DFT results

RhPS [Pmn21]; DFT-r2SCAN; average volume per atom: 15.6 A^3/atom
Na2MgF4 [Pbam]; r2SCAN+rVV10; average volume per atom: 11.5 A^3/atom
NdTaO4 [P2_1/c, monoclinic]; DFT-r2SCAN; average volume per atom: 13.2 A^3/atom [expt.: NdTaO4 (C2/c): volume 13.06 Å³/atom (diffraction)]
rhombohedral AgBiSe2 [R-3m, rhombohedral]; DFT-HSE06; average volume per atom: 24.9 A^3/atom [expt.: volume 24.77 Å³/atom (diffraction)]
LiNbO3-type MnSnO3; r2SCAN+U; average volume per atom: 11.8 A^3/atom [expt.: MnSnO3 (R-3): volume 12.02 Å³/atom (diffraction)]
ZrI [P4/nmm, tetragonal]; r2SCAN+rVV10; average volume per atom: 31.0 A^3/atom
LiZrTeSe [P3m1, trigonal]; DFT-HSE06; average volume per atom: 22.2 A^3/atom
SrLuCuTe3 [Cmcm]; DFT-r2SCAN; average volume per atom: 29.2 A^3/atom
Ba2GaAlH9F [R3, rhombohedral]; DFT-r2SCAN; average volume per atom: 12.8 A^3/atom
InBi4F [P-3m1, trigonal]; r2SCAN+rVV10; average volume per atom: 31.2 A^3/atom
Li8BaCd [R-3m, rhombohedral]; DFT-r2SCAN; average volume per atom: 25.3 A^3/atom
SrPbO2 [P2_1/m, monoclinic]; rev-vdW-DF2; average volume per atom: 19.6 A^3/atom
TlZnGaSe4 [I-4, tetragonal]; optB86b-vdW; average volume per atom: 26.4 A^3/atom
KIn(CO3)2 [Pbcn]; DFT-r2SCAN; average volume per atom: 13.0 A^3/atom
SrIrH7 [Cmcm, orthorhombic]; r2SCAN+rVV10; average volume per atom: 9.7 A^3/atom
Na2In [Cmcm, orthorhombic]; r2SCAN+rVV10; average volume per atom: 26.7 A^3/atom
NaCaSb [Pnma, orthorhombic]; HSE06+D3; average volume per atom: 27.0 A^3/atom
Li2SnO3 [C2/c, monoclinic]; DFT-r2SCAN; average volume per atom: 9.7 A^3/atom
PtWN2 [P-6m2]; DFT-r2SCAN; average volume per atom: 11.6 A^3/atom
LiTlO [Pmmn, orthorhombic]; rev-vdW-DF2; average volume per atom: 16.9 A^3/atom
BaPbF6 [C2/m, monoclinic]; r2SCAN+rVV10; average volume per atom: 14.8 A^3/atom [expt.: BaPbF6 (R-3m): volume 15.08 Å³/atom (diffraction)]
Y4N2S3 [P-3m1, trigonal]; r2SCAN+rVV10; average volume per atom: 19.9 A^3/atom
ZrMoTc2 [Fm-3m, cubic]; DFT-r2SCAN; average volume per atom: 16.1 A^3/atom
BaTeO3 [Pm-3m]; r2SCAN+rVV10; average volume per atom: 15.8 A^3/atom [expt.: BaTeO3 (P21/m): volume 18.76 Å³/atom (diffraction)]